DFT-PBEsol predicts that CuGaOSe (space group #160) (at 1.5 GPa) has a cell length a of 3.520 angstrom, a cell length c of 17.72 angstrom, a density of 5.981 g/cm3, an average distance from each atom to its closest neighbor of 2.115 angstrom, a smallest first-neighbour distance of copper of 2.054 angstrom and a longest Cu bond length in the first coordination shell of 2.287 angstrom.
DFT-PBEsol predicts that Sr2InVS6 (space group #25) has a cell length a of 4.385 angstrom, a unit-cell parameter b of 8.352 angstrom, a cell length c of 6.519 angstrom, a density of 3.710 g/cm3, an average distance from each atom to its closest neighbor of 2.440 angstrom and a smallest first-neighbour distance of vanadium of 2.140 angstrom.
DFT-r2SCAN predicts that breithauptite (nickel antimonide) (space group #194) (ε_biax = +1% in the (0001) plane) has a cell length a of 3.965 angstrom, a cell length c of 5.087 angstrom, a density of 8.653 g/cm3, an average distance from each atom to its closest neighbor of 2.581 angstrom, a smallest first-neighbour distance of nickel of 2.543 angstrom and a longest Ni bond length in the first coordination shell of 2.619 angstrom. Experiment gives unstrained NiSb (NiAs type (B8), P63/mmc) a = 3.942, c = 5.155 Å (50 at.% Sb). Experiment gives unstrained NiSb (breithauptite, P63/mmc) a density of 8.74 g/cm³ (X-ray density).
PBE+U predicts that SrMn2Sn2O7 (space group #63) has a cell length a of 14.30 angstrom, a unit-cell parameter b of 8.605 angstrom and a cell length c of 6.914 angstrom.
DFT-PBE gives Ga2Al2As3Bi (space group #6) (-1% strain applied along the [100] axis) a cell length a of 7.171 angstrom, a unit-cell parameter b of 4.196 angstrom, a cell length c of 7.259 angstrom, a density of 5.046 g/cm3, an average distance from each atom to its closest neighbor of 2.516 angstrom and a smallest first-neighbour distance of aluminum of 2.463 angstrom.
DFT-PBEsol gives CsCl-type CuZr a cell length a of 3.222 angstrom, a density of 7.682 g/cm3 and an average distance from each atom to its closest neighbor of 2.790 angstrom. Measurements on it find a = 3.262 Å (CsCl type). Measurements on CuZr (amorphous, metallic glass) find a density of 7.33 g/cm³.
rev-vdW-DF2 gives SnWTe4 (space group #10) (at 4 GPa) a cell length a of 5.954 angstrom, a unit-cell parameter b of 3.617 angstrom, a cell length c of 7.511 angstrom, a density of 8.393 g/cm3, an average distance from each atom to its closest neighbor of 2.746 angstrom and a mean Te-site bond distance (CN = 3) of 2.856 angstrom.
DFT-PBE predicts that Co3NiSi8 (space group R-3m) (-1% uniaxial strain along [1-100]) has a cell length a of 3.769 angstrom, a cell length c of 37.34 angstrom, a density of 4.954 g/cm3, an average distance from each atom to its closest neighbor of 2.300 angstrom, a smallest first-neighbour distance of cobalt of 2.281 angstrom and a longest Co bond length in the first coordination shell of 2.339 angstrom.
DFT-PBE gives SnGeN2 (space group Ima2) (+1% biaxial strain in the (001) plane) a cell length a of 5.765 angstrom, a unit-cell parameter b of 7.890 angstrom, a cell length c of 5.134 angstrom, a density of 6.240 g/cm3, an average distance from each atom to its closest neighbor of 1.979 angstrom and a smallest first-neighbour distance of germanium of 1.844 angstrom.
DFT-PBEsol predicts that Sr2CrReO6 (strontium chromium rhenium oxide) (space group #225) (ε_biax = -2.4% in the (111) plane) (remark: doubtful) has a cell length a of 7.701 angstrom, a density of 7.421 g/cm3, an average distance from each atom to its closest neighbor of 2.066 angstrom, a smallest first-neighbour distance of strontium of 2.680 angstrom, a longest Sr bond length in the first coordination shell of 2.778 angstrom and a lattice strain Δd/d_0 of the (111) planes of 2.203 %. As measured, unstrained Sr2CrReO6 (Fm-3m) has a = 7.815 Å (powder, X-ray diffraction).
DFT-PBEsol predicts that PbGe3Te4 (space group #8) has a cell length a of 12.19 angstrom, a unit-cell parameter b of 8.558 angstrom, a cell length c of 4.314 angstrom, a density of 6.907 g/cm3, an average distance from each atom to its closest neighbor of 2.878 angstrom and a conventional unit-cell parameter β of 91.10 °.
r²SCAN+D3(BJ) gives alpha-AgF2 (space group Pbca) (-3% uniaxial strain along [100]) a cell length a of 5.042 angstrom, a unit-cell parameter b of 5.699 angstrom, a density of 5.963 g/cm3, an average distance from each atom to its closest neighbor of 2.086 angstrom, a smallest first-neighbour distance of fluorine of 2.086 angstrom and a longest F bond length in the first coordination shell of 2.090 angstrom. As measured, AgF2 (Pbca) has a = 5.101, b = 5.568, c = 5.831 Å (diffraction, on the paper's own axes). As measured, unstrained AgF2 (Pbca) has a density of 5.942 g/cm³ (293 K).
DFT-PBE gives In2Ga2AlSb5 (space group Imm2) a cell length a of 4.523 angstrom, a unit-cell parameter b of 22.56 angstrom, a cell length c of 6.376 angstrom, a density of 5.129 g/cm3, an average distance from each atom to its closest neighbor of 2.729 angstrom and a smallest first-neighbour distance of aluminum of 2.703 angstrom.
DFT-PBEsol gives Bi2RuAlO6 (space group #225) (at 8 GPa) a cell length a of 7.598 angstrom, a density of 9.723 g/cm3, an average distance from each atom to its closest neighbor of 2.030 angstrom, a smallest first-neighbour distance of oxygen of 1.854 angstrom, a longest O bond length in the first coordination shell of 1.945 angstrom and a volumetric change of -3.568 %.
PBE+D3(BJ) gives HfMo2ReS8 (space group #156) (-3% strain applied along the [0001] axis) a cell length a of 3.261 angstrom, a cell length c of 23.07 angstrom, a density of 6.355 g/cm3, an average distance from each atom to its closest neighbor of 2.430 angstrom, a smallest first-neighbour distance of sulfur of 2.385 angstrom and a longest S bond length in the first coordination shell of 2.501 angstrom.
DFT-PBE gives Ca2TiSiO6 (space group #123) (-2.25% strain applied along the [001] axis) a cell length a of 5.287 angstrom, a cell length c of 3.727 angstrom, a density of 4.018 g/cm3, an average distance from each atom to its closest neighbor of 1.978 angstrom, a smallest first-neighbour distance of silicon of 1.782 angstrom and a longest Si bond length in the first coordination shell of 1.863 angstrom.